Mg2PtPd (space group Fm-3m), +1% uniaxial strain along [111], other dimensions held by LDA => density of electronic states g(E) within roughly 0.2 eV on either side of the Fermi level 0.357 states/eV per atom, average Fermi velocity 7.922 10⁵ m/s
Ge2 Hf1 O8 Zr1 (space group C222) by MACE-MPA-0 (machine-learned potential) => K_0 167 GPa
Mg1 O2 Zn1 (space group P-4m2) by r2SCAN => E_form -2.28 eV atom⁻¹
Ni2In-type Cu2In, using the Ni2In cell parameters by PBEsol => density of electronic states g(E) within roughly 0.2 eV on either side of the Fermi level 0.178 states/eV per atom
hexagonal cadmium sulfide, under +2.25% shear between [11-20] and [0001] by r2SCAN (remark: without LO-TO splitting) => highest optical phonon frequency at Γ 295 cm-1 [lab value: CdS (F-43m): highest zone-centre phonon 246 cm⁻¹ (film, 4.1 nm, 100 K, in situ resonant Raman)]
In1 N5 Y4 (space group R-3m) by PBEsol => K_0 172 GPa
Fe1 Sb1 Se4, isolated sheet by r2SCAN (remark: not the ground state) => density of electronic states g(E) within roughly 0.2 eV on either side of the Fermi level 0.406 states/eV per atom, near-E_F spin polarization 37.54 %, largest local spin magnetic moment μ_spin 2.864 μB
Se1 Te3 V1 W1 (space group P3m1) by rev-vdW-DF2 => E_form -0.28 eV atom⁻¹